Q: What does r2SCAN+rVV10 give for Ba4Mo9S22 (#8)?
A: The enthalpy of formation is -1.2 eV/atom.

Q: What does r2SCAN give for Mn3PtZn (P212121)?
A: The mass density is 9.41 g/cm³, the energy relative to the most stable decomposition products is 35 meV/atom, the atomization energy per atom is 3.73 eV/atom and the electronic DOS g(EF) is 0.30 per eV per atom.

Q: What does r2SCAN with spin-orbit coupling give for half-Heusler HfRhSb?
A: The overall uniaxial spin fraction at the conduction band minimum in r²SCAN is 33 % and the valence-band-edge valley splitting calculated with r²SCAN is 0.000 meV.

Q: What does r2SCAN+rVV10 give for Ba2PCl (#62)?
A: The volume is 34 Å3/atom.
As measured, Ba2PCl (R-3m) has a volume of 35.15 Å³/atom (diffraction).

Q: What does r2SCAN give for Cu2Pd3F10 (#14)?
A: The largest altermagnetic splitting between spin-up and spin-down bands is 0.16 eV, the average altermagnetic spin splitting is 0.032 eV and the energy of the lowest non-altermagnetic order relative to the lowest altermagnetic order is 9.6 meV per magnetic atom.

Task: estimate the r2SCAN+rVV10 result for CsCu4Se3 (#123).
Answer: enthalpy of formation -0.5 eV/atom

Task: estimate the r2SCAN result for Np2Se5 (#137).
Answer: max. atomic moment 3.48 μ_B, volume magnetization μ0M 0.49 T, abs((N_↑ − N_↓)/(N_↑ + N_↓)) at EF 84 % and energy of the lowest non-ferromagnetic order relative to the ferromagnetic state 6 meV per magnetic atom

Q: What does r2SCAN give for CeCo3B2 (#191)?
A: The volume is 11 Å3/atom.
In the lab, it shows a volume of 11.23 Å³/atom (diffraction).

Q: What does an independent-particle absorption spectrum (r2SCAN, shifted to G0W0's gap) give for Na3PSe4 (#114) (gap: G0W0, wavelength: 365, thickness: 500)?
A: The calculated absorption onset offset E_onset − Eg is 1.07 eV, the index of refraction n for 365 nm light is 2.36 and the birefringence value (Δn) at λ = 365 nm is 0.014.

Task: estimate the r2SCAN+rVV10 result for KSi2O4Br (#166).
Answer: enthalpy of formation -2.7 eV/atom

Task: estimate the r2SCAN+rVV10 result for CsAsTeO6 (P312).
Answer: net magnetization 0.0 μB/atom

Q: What does r2SCAN give for LuCu5S4 (#6)?
A: The mass density is 6.17 g/cm³ and the atomization energy per atom is 4.26 eV/atom.
In experiments on LuCu5S4 (hexagonal Cu5RTe4 type), the density is 5.77 g/cm³ (direct density measurement).

Task: estimate the r2SCAN result for MgNi4As2 (#136).
Answer: net magnetization 0.0 μB/atom

Task: estimate the r2SCAN+U+rVV10 result for CoMo(OH)6 (#4) (remark: the magnetic order is undecided).
Answer: max. atomic moment 2.62 μ_B, volume magnetization μ0M 0.11 T and energy of the lowest non-ferromagnetic order relative to the ferromagnetic state -31 meV per magnetic atom

Q: What does r2SCAN give for LuMnRh2 (#225)?
A: The volume is 16 Å3/atom.

Q: What does r2SCAN give for MgAuIn (#62)?
A: The enthalpy of formation is -0.4 eV/atom.

Q: What does r2SCAN give for GdPd6Ag (#123) (remark: the magnetic order is undecided)?
A: The net magnetization is 0.0 μB/atom.

Q: What does r2SCAN+rVV10 give for LaAgOTe (#129)?
A: The enthalpy of formation is -2.1 eV/atom.

Task: estimate the HSE06 result for RbNaIn2Te4 (#82).
Answer: calculated VBM–CBM gap 1.6 eV

Task: estimate the PBE result for GaAlO3 (#148).
Answer: calculated direct gap Eg^dir 3.93 eV
When GaAlO3 (alloy, R-3c) is measured, the band gap is 6.45 eV (film, XPS energy-loss onset).

Task: estimate the r2SCAN result for Cs2RbCoF6 (#225) (species: F2, start: crystal).
Answer: energy required to liberate one F2 molecule 6.22 eV per molecule and first-step weight loss due to F2 release 3.6 %

Q: What does r2SCAN+U give for Fe5Ti3O12 (#1)?
A: The calculated direct gap Eg^dir is 1.31 eV.

Q: What does r2SCAN give for ZrTl (#140)?
A: The volume is 23 Å3/atom.

Q: What does r2SCAN give for FeCo2Be (#123)?
A: The max. atomic moment is 2.96 μ_B, the volume magnetization μ0M is 0.00 T, the abs((N_↑ − N_↓)/(N_↑ + N_↓)) at EF is 0.0 % and the energy of the lowest non-ferromagnetic order relative to the ferromagnetic state is -7 meV per magnetic atom.